Calculated properties

* MnFePdNi5 [Amm2], (001) in-plane biaxial strain of -1.5%: PBE average DOS within approximately ±0.2 eV of the Fermi level 0.707 states/eV per atom, degree of spin polarisation around EF -44.91 %, maximum local spin moment 3.428 Bohr magnetons, strain-induced change in total energy 4.312 meV per atom, average in-plane stress (σxx + σyy)/2 (tensile > 0) -3.943 GPa
* HfPdTe2S2 [P2/m]: PBEsol formation enthalpy -0.63 eV/atom
* cubic lead titanate [Pm-3m]: PBEsol average volume per atom 12.1 A^3/atom; vs experiment: PbTiO3 (P4mm): volume 12.66 Å³/atom (90 K, diffraction)
* Zr3NbC4 [Pm-3m]: PBE average volume per atom 12.5 A^3/atom
* TaMg [Pm-3m]: MACE-MPA-0 (machine-learned potential) (remark: doubtful: the cell is unstable against strain in DFT) c11 69.28 GPa, c12 122.2 GPa, c44 97.31 GPa
* Ta3WC4 [C2/c]: r2SCAN (remark: doubtful: it includes the strain energy of another functional's geometry) formation enthalpy -0.48 eV/atom
* AlYO3 [P3m1], at 4.5 GPa: HSE06 theoretical smallest direct gap 4.931 eV
* Al2AsP [P-4m2], -0.5% uniaxial deformation along [110]: PBE+D3(BJ) theoretical smallest direct gap 1.475 eV
* GeSi3C6 [R3m], at 4 GPa: rev-vdW-DF2 average DOS within approximately ±0.2 eV of the Fermi level 0.204 states/eV per atom
* 1T-titanium ditelluride [P-3m1]: PBE+D3(BJ) lattice parameter along the a axis 3.688 Å, unit cell dimension c 6.354 Å, D_calc 6.723 g/cm^3, average nearest-neighbor distance 2.745 Å; vs experiment: a = 3.782 Å (CdI2 type, X-ray diffraction), density 6.24 g/cm³
* Co4Cu3Al7 [P3m1], uniaxial strain ∥ [11-20]: +1.6%, transverse dimensions constant: PBE average DOS within approximately ±0.4 eV of the Fermi level 0.638 states/eV per atom, degree of spin polarisation around EF -32.14 %, maximum local spin moment 1.205 Bohr magnetons, strain-induced change in total energy 1.877 meV per atom, uniaxial stress σ (positive in tension) 2.749 GPa
* NaLiMn4O8 [Pmmn]: PBE+U average volume per atom 12.1 A^3/atom
* Au6CdZrSe6 [R3]: PET-MAD-S 1.6 (machine-learned potential) arithmetic mean of the Voigt and Reuss shear moduli 15.01 GPa, Young's modulus (Voigt–Reuss–Hill average) 38.72 GPa, c11 44.74 GPa, c12 24.19 GPa, c13 18.66 GPa, c33 65.69 GPa
* LiScCu2O4 [P4/mmm]: WC theoretical band gap Eg 0.00 eV
* tetragonal lanthanum oxychloride [P4/nmm], (001) in-plane biaxial strain of +3%: PBE (remark: without LO-TO splitting) highest Γ-point phonon frequency 424 cm^-1
* tetragonal silicon disulfide [I-42d], (001) in-plane biaxial strain of +1.6%: WC average volume per atom 21.9 A^3/atom; vs experiment: unstrained SiS2 (I-42d): volume 21.34 Å³/atom (diffraction)
* BaSc4Si3 [P4/mmm]: LDA theoretical band gap Eg 0.00 eV
* MgCoO2 [R-3m]: PBEsol average DOS within approximately ±0.2 eV of the Fermi level 0.676 states/eV per atom, Fermi velocity averaged over the Fermi surface 1.279 10⁵ m/s, degree of spin polarisation around EF -100 %, maximum local spin moment 2.557 Bohr magnetons
* Ni2InSb [Pmn21]: PET-OMat-S (machine-learned potential) bulk modulus K 89 GPa
* Al3As2Sb [C222]: PET-OMat-S+D3(BJ) (machine-learned potential) average volume per atom 24.8 A^3/atom
* La2Mn3Ir3Ge4 [P2/m], (001) in-plane biaxial strain of -0.75%: r2SCAN total magnetic moment per atom 0.66 μB per atom
* Co3NiCu2 [Cm], uniaxial strain ∥ [010]: +2%, transverse dimensions constant: EAM (force field) strain-induced change in total energy 3.391 meV per atom, uniaxial stress σ (positive in tension) 4.574 GPa
* NbSi2C2Sn [P3m1]: LDA average DOS within approximately ±0.2 eV of the Fermi level 0.687 states/eV per atom
* α-lithium nitride, uniaxial strain ∥ [0001]: +1%, transverse dimensions constant: r2SCAN strain-induced change in total energy 0.420 meV per atom, uniaxial stress σ (positive in tension) 1.458 GPa
* Mg2TiGeO6 [R3]: mBJ theoretical band gap Eg 4.38 eV
* MgCdTe2 [R3m], (0001) in-plane biaxial strain of -3%: PET-OMat-S (machine-learned potential) strain-induced change in total energy 12.63 meV per atom, average in-plane stress (σxx + σyy)/2 (tensile > 0) -1.996 GPa
* MnNi2Ge2 [Cmcm], (100) in-plane biaxial strain of -3%: PBE (remark: doubtful) average volume per atom 13.4 A^3/atom
* orthorhombic zinc silicon nitride [Pna21], +1% uniaxial deformation along [100]: PBE harmonic average of the effective mass of holes over crystal directions 1.166 m0, strain-induced change in total energy 0.851 meV per atom, uniaxial stress σ (positive in tension) 3.029 GPa
* CoCu3Al8 [C2], (001) in-plane biaxial strain of +0.5%: PBEsol lattice parameter along the a axis 7.604 Å, b-axis length 6.000 Å, unit cell dimension c 7.678 Å, D_calc 4.527 g/cm^3, average nearest-neighbor distance 2.451 Å, shortest Al–X distance (X in the first shell) 2.454 Å
* YSc2InN4 [I-4m2], (110) biaxial strain, ε∥ = +2.4%, ε⊥ = 0: PBE (remark: doubtful) strain-induced change in total energy 18.15 meV per atom
* rock-salt aluminum arsenide: PBE average volume per atom 18.7 A^3/atom; vs experiment: AlAs (F-43m): volume 22.67 Å³/atom (diffraction)
* cubic SrSnO3 [Pm-3m], at 2.5 GPa: MS2 effective mass of electrons 0.21 m0